Calculated properties

* LiHTaNbO6 (space group R3): PBE hole effective mass (harmonic mean over directions) 2.037 m0
* Mn2LiTe4 (space group Fd-3m): SevenNet-0 (machine-learned potential) elastic stiffness c11 20.27 GPa, elastic stiffness c12 26.48 GPa, elastic stiffness c44 0.94 GPa
* Ta3Cr3N4 (space group P4mm): PBEsol (remark: doubtful) mean atomic volume 10.4 Å3/atom
* rocksalt SnAs (space group Fm-3m): PBEsol average DOS within approximately ±0.2 eV of the Fermi level 0.311 states/eV per atom, mean magnitude of the group velocity on the Fermi surface 15.12 10⁵ m/s, directionally averaged bare plasma frequency 8.912 eV, direction-averaged ρλ 9.255 10⁻¹⁶ Ω m²
* CrTiN2 (space group P4/mmm): LDA average DOS within approximately ±0.2 eV of the Fermi level 0.532 states/eV per atom, mean magnitude of the group velocity on the Fermi surface 4.087 10⁵ m/s, near-E_F spin polarization 25.60 %, maximum local spin moment 2.007 μ_B
* CdPb3SSe3 (space group R3m), biaxially strained by +2% in the (0001) plane, cell otherwise fixed: HSE06 theoretical minimum direct energy gap 0.963 eV
* SrNi2GaSi (space group I4mm): PET-OMat-S (machine-learned potential) Voigt–Reuss–Hill shear modulus 27.49 GPa, VRH Young's modulus 72.03 GPa, elastic stiffness c11 136.8 GPa, elastic stiffness c12 17.63 GPa, elastic stiffness c13 49.46 GPa, elastic stiffness c33 73.02 GPa
* Cu3BiP2Cl2 (space group Fmm2): PET-OMAD-S (machine-learned potential) mean atomic volume 19.6 Å3/atom
* Mo2WRu (space group Fm-3m): LDA average DOS within approximately ±0.2 eV of the Fermi level 1.341 states/eV per atom, mean magnitude of the group velocity on the Fermi surface 3.577 10⁵ m/s
* AuLiS (space group Fddd), biaxially strained by +1% in the (100) plane: LDA mean atomic volume 17.7 Å3/atom [measured: unstrained AuLiS (Fddd): volume = 18.69 Å³/atom (153 K, diffraction)]
* Mn2ZnSe4 (space group Fd-3m), +1.5% strain along the [001] axis, no transverse cell relaxation: PBEsol mean nearest-neighbour distance 2.466 Å, shortest Mn–neighbor distance in the first coordination shell 2.530 Å, longest Mn bond length in the first coordination shell 2.547 Å
* AlInSc2N4 (space group C2/m): PBE hole effective mass (harmonic mean over directions) 0.659 m0